Computed values

Within hybrid DFT (HSE06), an isolated sheet of BiVBr₆ (remark: doubtful: the run may have ended in a false, metastable or unconverged electronic or spin state) is found to have a workfunction of 6.6 eV.
Be2InN2Cl (P-6m2) was studied in DFT-PBE (remark: without LO-TO splitting), where its highest phonon wavenumber at q = 0 (without LO–TO splitting) equals 754 1/cm.
actinium mononitride (P6₃mc, hexagonal) was studied in hybrid DFT (HSE06), where its calculated energy band gap equals 0.9 eV.
Within DFT-PBEsol, TiGeO4 (Cmmm) is found to have a minimum optical phonon frequency ω_min at the Γ point (imaginary modes negative) of 111.2 1/cm.
HgSO4 (F-43m) was studied in DFT (LDA), where its volume per atom equals 24 Å^3/atom. Experiment gives HgSO4 (Pmn21) a volume of 12.65 Å³/atom (diffraction).
SiSSe (P3m1) was studied in PBE+D3(BJ), where its calculated Eg^dir equals 1.452 eV.
yttrium orthoscandate (P2/m, monoclinic) was studied in DFT-PBE, where its density ρ equals 4.785 g/cc, its average distance from each atom to its closest neighbor equals 2.150 angstrom, its lattice parameter a equals 5.802 angstrom, its b equals 3.587 angstrom, its unit-cell parameter c equals 6.067 angstrom and its conventional-cell β equals 91.57 deg. Measurements on YScO3 (perovskite, Pnma) find a density of 4.931 g/cm³ (from unit-cell volume).
Within PET-OMat-S (machine-learned potential), NiPd (C2/m, monoclinic) is found to have a bulk modulus of 178 GPa.
WMo₃S₈ (P6̄m2, hexagonal) (ε_biax = -2% in the (0001) plane) was studied in GFN1-xTB (tight binding) (remark: doubtful: it relaxed to a cell whose proportions differ from the given one's by over 8%), where its hole eff. mass (directional harmonic avg.) equals 0.944 m_0, its E(ε) − E(0) equals 9.190 meV/atom and its average in-plane stress (tensile positive) equals -4.312 GPa.
InSbO₂Te₂ (Cmmm, orthorhombic) was studied in DFT-PBE, where its volume per atom equals 23 Å^3/atom.
Li₄Fe₃NiO₈ (R3̄m, rhombohedral) (ε_biax = -3.6% in the (0001) plane) was studied in DFT-PBE, where its magnetic moment equals 0.3 μB per atom.
Within DFT-PBEsol, Zr₃SiO₈ (P4̄3m, cubic) (lattice parameters set to Zr₃TiO₈ values) is found to have a calculated energy band gap of 3.8 eV.
Within DFT-PBE, BaAl₂B₂O₇ (R32, rhombohedral) (ε_biax = +3% in the (0001) plane) is found to have an electron band mass of 0.54 m_0.
LaSc4InN6 (C2/m) was studied in PET-OMAD-S (machine-learned potential), where its volume per atom equals 13 Å^3/atom.
Within HSEsol, an isolated sheet of ZrTiSe₄ (in-plane strain: -1%, biaxial) is found to have a calculated energy band gap of 0.0 eV.
Within PBE+U, Na₆Li₂CrO₆ (R3̄, rhombohedral) is found to have a lattice parameter a of 6.182 angstrom and a unit-cell parameter c of 16.04 angstrom.
ZrPtP₂Cl₂ (P2/m, monoclinic) was studied in DFT-PBE, where its ΔEf equals -0.5 eV per atom.
In₂AlAsSb₂ (Imm2, orthorhombic) ((001) in-plane biaxial strain of -4.5%, no out-of-plane cell relaxation) was studied in DFT-PBE, where its minimum optical phonon frequency ω_min at the Γ point (imaginary modes negative) equals 26.59 1/cm.
cerium hexaboride (Pm3̄m, cubic) (uniaxial [111] strain of +1%, laterally clamped) was studied in DFT (LDA), where its largest on-site spin moment equals 0.602 μ_B. In experiments on unstrained CeB6 (CaB6 type, Pm-3m), the ordered moment is 0.7 μB (for Ce, 1.3 K).
Within DFT-PBE, HfWO₄ (P2₁/c, monoclinic) (-1% axial strain in the [010] direction) is found to have a calculated energy band gap of 0.0 eV.
Sn₂SSe₃ (P3̄m1, trigonal) (ε_biax = -1.5% in the (0001) plane) was studied in PBE0@PBE, where its calculated Eg^dir equals 2.066 eV.
In₂Al₄N₃Sb₃ (P3m1, trigonal) (P = 2 GPa) was studied in rVV10, where its volume per atom equals 19 Å^3/atom.
CdV₂As₂O₁₀ (Fdd2, orthorhombic) was studied in DFT (r2SCAN), where its magnetic moment equals 0.1 μB per atom.
Within PET-OMAD-S (machine-learned potential), orthorhombic platinum monosilicide (ε_biax = +1% in the (001) plane) (remark: without LO-TO splitting) is found to have a highest phonon wavenumber at q = 0 (without LO–TO splitting) of 412 1/cm.